Computed values

| Formula | Space group | Case | Theory | V/N [Å^3/atom] | measured |
|---|---|---|---|---|---|
| BaIn2 | Fd-3m | - | PBEsol | 29.8 | - |
| Bi3AsS3Te3 | Pm | - | r²SCAN+D3(BJ)-ATM | 29.3 | - |
| Ta2TiW3 | Cmmm | - | r²SCAN+D3(BJ)-ATM | 16.4 | - |
| CaLaPS | R3m | - | PBEsol | 25.0 | - |
| SnHg3Se2Te2 | Fmm2 | - | r2SCAN | 27.1 | - |
| elemental sulfur (S) | Cmcm | under 8 GPa pressure | vdW-DF3-opt1 | 18.4 | S (Fddd) at ambient pressure: volume 25.32 Å³/atom (diffraction) |
| Zn4S3Se | P3m1 | - | PBEsol | 20.0 | - |
| LuCoIrGe2 | I-4m2 | -0.75% biaxial strain in the (001) plane | rev-vdW-DF2 | 16.3 | - |
| YLa2Ga3 | P4/mmm | - | HSE06 | 25.4 | - |
| Cd3Zn3S2Se4 | P3m1 | +1.6% axial strain in the [1-100] direction | r2SCAN | 24.7 | - |
| MgScNO | Pmma | - | r2SCAN | 12.4 | - |
| Ba2BiSbO6 | C2/m | - | SevenNet-l3i5 (machine-learned potential) | 16.2 | volume 15.54 Å³/atom (diffraction) |
| Li2Tl2STe3 | C2 | (001) in-plane biaxial strain of +1% | r2SCAN | 31.7 | - |
| IBrCl2 | Cm | - | HSE06+D3(BJ) | 34.5 | - |
| SrBiS2Cl | C2/m | - | WC | 28.5 | - |
| BaSrLa4Cd2O10 | I422 | - | r2SCAN | 16.2 | - |
| MgLaCu2 | R-3m | - | r2SCAN | 20.9 | - |
| MgGeZn2SO3 | Pmm2 | - | LDA | 16.0 | - |
| AgTeF6 | Fm-3m | - | MS1 | 20.1 | - |
| Ca3La2 | R-3m | at 6 GPa | r2SCAN | 33.0 | - |
| Li2Pb2Se3 | C2/m | - | HSE06 | 26.3 | - |
| CaCu2S2 | P-3m1 | - | mBEEF | 17.4 | - |
| AgGaP2S6 | C2 | - | rVV10 | 21.3 | - |
| MgV2S4 | C2/m | - | SOGGA | 15.8 | - |
| In2Ga5AlP8 | P3m1 | - | GFN1-xTB (tight binding) | 23.1 | - |
| indium(II) oxide (InO) | I4/mmm | (001) in-plane biaxial strain of +1% | r2SCAN | 18.5 | - |
| Cd2ZnSTe2 | Imm2 | - | PET-MAD-S 1.6 (machine-learned potential) | 29.4 | - |
| Ca3TaO4 | P2/c | - | HISS | 12.4 | - |
| HgZnSi2P4 | I-4 | - | LDA | 19.6 | - |
| rock-salt zirconium(IV) carbide | Fm-3m | (110) in-plane biaxial strain of +3% | PBEsol | 13.3 | unstrained ZrC (Fm-3m): volume 12.98 Å³/atom (298 K, diffraction) |
| In4Al4NAs7 | R3m | at 2 GPa | PBEsol | 23.0 | - |
| La2InSn | P4/mmm | - | SCAN+rVV10 | 29.8 | - |